Within r2SCAN+D3(BJ)-ATM, monoclinic ordered Zr0.5Ti0.5N [Cm] is found to have a formation energy of -1.95 eV atom⁻¹.
Within DFT-PBEsol, orthorhombic FeWV6 [Amm2] is found to have a lowest zone-center optical phonon frequency (negative if imaginary) of 164.3 cm^-1.
Within BLYP, A15 IrTi3 (uniaxial strain ε = -1% along [001]) is found to have a mean density of states in a window of roughly ±0.2 eV centred on E_F of 1.444 states/eV per atom.
Cd5HgS3Te3 [Cm] (-0.8% biaxial strain in the (001) plane) was studied in DFT-r2SCAN, where its cell volume per atom equals 30.0 Å³/atom.
Within PET-OMat-S (machine-learned potential), tetragonal InAu2Gd2 [P4/mbm] is found to have a single-crystal elastic constant C44 of 32.16 GPa, a Poisson's ratio (Voigt–Reuss–Hill average) of 0.356, an isotropic aggregate V_P of 2.980 km s⁻¹, a S-wave velocity of the polycrystalline material of 1.409 km s⁻¹ and a Debye temperature derived from elastic moduli of 162.1 K.
Within PET-OMat-S (machine-learned potential), tetragonal ordered Hg0.5Mg0.5Se0.5Te0.5 [P-4m2] is found to have an arithmetic mean of the Voigt and Reuss shear moduli of 14.31 GPa, a polycrystalline Young's modulus (Hill) of 38.20 GPa, a single-crystal elastic constant C11 of 64.34 GPa, a single-crystal elastic constant C12 of 22.18 GPa, a single-crystal elastic constant C13 of 31.99 GPa and a single-crystal elastic constant C33 of 46.88 GPa.
orthorhombic Co6Ge5Al [Cmmm] was studied in DFT-r2SCAN, where its cell volume per atom equals 11.9 Å³/atom.
hexagonal MnS2 [P63mc] ((0001) biaxial strain, ε = -3.6%) was studied in rev-vdW-DF2, where its mean density of states in a window of roughly ±0.2 eV centred on E_F equals 0.478 states/eV per atom, its spin polarisation in the vicinity of the Fermi level equals -18.66 %, its maximum local spin moment equals 2.546 Bohr magnetons, its MAE per atom (> 0 for easy axis) equals -0.063 meV per atom, its magnetocrystalline anisotropy energy per unit volume (positive values favor an easy axis) equals -0.594 MJ/m³ and its M_orb for the most magnetic atomic species equals -0.001 Bohr magnetons. As measured, unstrained MnS2 (Pa-3) has an ordered moment of 5 μB (for Mn, 4.2 K).
Within MACE-MPA-0+D3(BJ) (machine-learned potential), monoclinic C8H4Cl2N2 [C2/c] (P = 4 GPa) is found to have a cell volume per atom of 10.5 Å³/atom. Experiment gives C8H4Cl2N2 (C2/c) at ambient pressure a volume of 12.25 Å³/atom (120 K, diffraction).
Within r2SCAN+D3(BJ), tetragonal ordered Cs0.5Rb0.5CaAs [P4mm] is found to have a directionally averaged hole effective mass (harmonic mean) of 1.016 m_0.
Within DFT-PBEsol, stannite ZnAg2SiSe4 [I-42m] ((001) biaxial strain, ε = -1.5%) is found to have a cell volume per atom of 23.2 Å³/atom.
monoclinic C4H10Cl2N10Zn [C2/c] (P = 8 GPa) was studied in DFT-HSE06 (remark: doubtful), where its directionally averaged hole effective mass (harmonic mean) equals 3.599 m_0.
Within DD-PBE0, Sc2S3 [Fddd] (+1.2% biaxial strain in the (001) plane) is found to have a theoretical band gap of 1.97 eV. In experiments on unstrained Sc2S3 (Fddd), the band gap is 2.8 eV.
Within LDA+U+SOC, orthorhombic UO2Br [Cmcm] ([100] axis strained by +2.4%, remaining dimensions unchanged) is found to have a net magnetic moment μ of 0.03 μ_B/atom.
Within rVV10, monoclinic VTiZrS6 [Cm] is found to have a formation energy of -1.33 eV atom⁻¹.
tetragonal NiRu2Hf3 [P4/mmm] was studied in MS0, where its mean density of states in a window of roughly ±0.4 eV centred on E_F equals 0.615 states/eV per atom.